crystal, space group, case, method, volume [Å³ per atom], experiment
Co3Cu3Sn2, Amm2, -1.5% equibiaxial strain in (001), DFT (PBEsol), 13, -
Ag5NiSn2, Pmm2, -, PET-MAD-S 1.6 (machine-learned potential), 18, -
InGaAsSb, R3m, -, DFT (PBEsol), 28, -
TiO2, P3221, +2.4% equibiaxial strain in (11-20), DFT (PBEsol), 20, unstrained TiO2 (P42/mnm): volume 10.41 Å³/atom (diffraction)
Mn3CoNi4, Cmmm, -0.8% equibiaxial strain in (001), DFT (PBE), 12, -
NaAuBr2, R-3m, -, DFT (PBEsol), 24, -
Ta2O5, Cmmm, -1% biaxial strain in the (010) plane, DFT-LDA, 13, unstrained Ta2O5 (Pmmm): volume 12.73 Å³/atom (diffraction)
WSeO6, P6/mmm, -, DFT (PBEsol), 14, -
KTiS2, R-3m, -1.5% equibiaxial strain in (11-20), MACE-MPA-0 (machine-learned potential), 21, -
WMoO6, P4/nmm, -, PET-OMat-S (machine-learned potential), 14, -
Ba2FeNbO6, Amm2, -, DFT (PBE), 14, -
Mg2PtPd, Fm-3m, -0.5% uniaxial strain parallel to [111], SevenNet-l3i5 (machine-learned potential), 16, -
GeSi7C8, P3m1, -0.75% uniaxial strain along [0001], DFT (PBE), 11, -
Ge2Sb2Te5, R3m, -, rev-vdW-DF2, 31, -
ZrTaTe4, P-3m1, -0.75% uniaxial strain parallel to [11-20], rev-vdW-DF2, 28, -
Na3LiFe4O8, P1, -, DFT (PBE), 13, -